1. Al3InP3As [Pmm2, orthorhombic], biaxially strained by +0.75% in the (001) plane: DFT-PBEsol (remark: without LO-TO splitting) highest Γ-point phonon frequency 432 cm⁻¹
2. KNbF6 [Fm-3m]: DFT-PBEsol computed bandgap 5.7 eV
3. GaIn2N3 [Cmc2_1, orthorhombic]: HSEsol computed minimum direct energy gap 1.159 eV
4. Al2PAs [P3m1, trigonal]: DFT-HSE06 volume per atom 22 Å^3/atom
5. W2Ru5Al [Amm2]: DFT-r2SCAN volume per atom 14 Å^3/atom
6. HfZrO4 [Cmmm], +1% biaxial strain in the (100) plane: DFT-r2SCAN volume per atom 13 Å^3/atom
7. ScAsO3 [R3m, rhombohedral]: PET-MAD-S 1.6 (machine-learned potential) bulk elastic modulus 92 GPa
8. SnCu2Te3 [Imm2, orthorhombic], biaxially strained by +2% in the (010) plane: AM05 N(E) within ~0.2 eV of EF 0.161 states/eV per atom
9. MgScTi [P3m1]: DFT-r2SCAN crystallographic density Dx 3.046 g/cm³, ⟨dNN⟩ 3.000 Å, unit cell dimension a 3.098 Å, lattice constant c 7.684 Å, mean bond length between the Ti site and its 12 nearest neighbours 3.065 Å
10. monoclinic hafnium(IV) oxide: DFT (LDA) computed bandgap 4.0 eV [experiment: band gap = 6.0 eV (monoclinic, approximate)]
11. TaPtGa [F-43m]: DFT-PBEsol (remark: without LO-TO splitting) highest Γ-point phonon frequency 202 cm⁻¹
12. Al7Ir [Pmmm, orthorhombic]: DFT-HSE06 N(E) within ~0.2 eV of EF 0.262 states/eV per atom
13. AlTl3Ca2 [Cm, monoclinic]: DFT-r2SCAN mean bond length between the Tl site and its 10 nearest neighbours 3.297 Å
14. Ge3Sn2SeTe4 [I4mm, tetragonal]: PBE0-1/3+SOC volume per atom 29 Å^3/atom
15. HfNb3CN2 [Imm2]: DFT-r2SCAN N(E) within ~0.2 eV of EF 0.422 states/eV per atom
16. YMgNO [P4/mmm, tetragonal]: SCAN (remark: doubtful) mh* (harmonic average over directions) 0.364 m_0
17. Mo2MnVPt4 [Cmmm]: AM05 (remark: doubtful: it includes the strain energy of another functional's geometry) E_form -0.3 eV/atom
18. wurtzite gallium monophosphide [P6_3mc, hexagonal]: DD-RSH-CAM computed minimum direct energy gap 2.216 eV [experiment: GaP (P63mc): band gap = 2.19 eV (nanostructure, film, 10 K, photoluminescence excitation)]
19. YKS2 [R-3m, rhombohedral]: DFT-HSE06 computed minimum direct energy gap 4.096 eV
20. Zn2Pb2S3Te [Pm, monoclinic]: MACE-MPA-0 (machine-learned potential) (remark: without LO-TO splitting) highest Γ-point phonon frequency 286 cm⁻¹
21. Zn2PbTe3 [Imm2, orthorhombic]: PET-OMAD-S+D3(BJ) (machine-learned potential) lowest q = 0 optical phonon frequency ν_opt (minus sign if imaginary) 21.80 cm⁻¹
22. Sr5SSe4 [I4/mmm], at 2 GPa: DD-r2SCANH computed bandgap 3.8 eV
23. AgCoP [P4/nmm]: SOGGA E_form -0.3 eV/atom
24. SnZnCu2Se2S2 [Fmm2, orthorhombic], periodic 1/1 multilayer: DFT-PBEsol computed bandgap 0.0 eV